First-principles data

Task: estimate the PET-OMat-S (machine-learned potential) result for monoclinic yttrium oxytungstate in C2/m, #12.
Answer: atomic volume 14 Å^3/atom
Measurements on Y2WO6 (P212121) find a volume of 12.98 Å³/atom (diffraction).

Q: What does DFT-r2SCAN give for orthorhombic CoRhAl4 in Cmmm, #65?
A: The atomic volume is 13 Å^3/atom.

Q: What does DFT-r2SCAN give for monoclinic ordered Mg0.5Zn0.5S0.5Se0.5 in Pm, #6 (biaxially strained by -0.8% in the (001) plane)?
A: The atomic volume is 22 Å^3/atom.

Task: estimate the HSE06+D3(BJ) result for trigonal Al6Te2Se3S in P3m1, #156.
Answer: atomic volume 25 Å^3/atom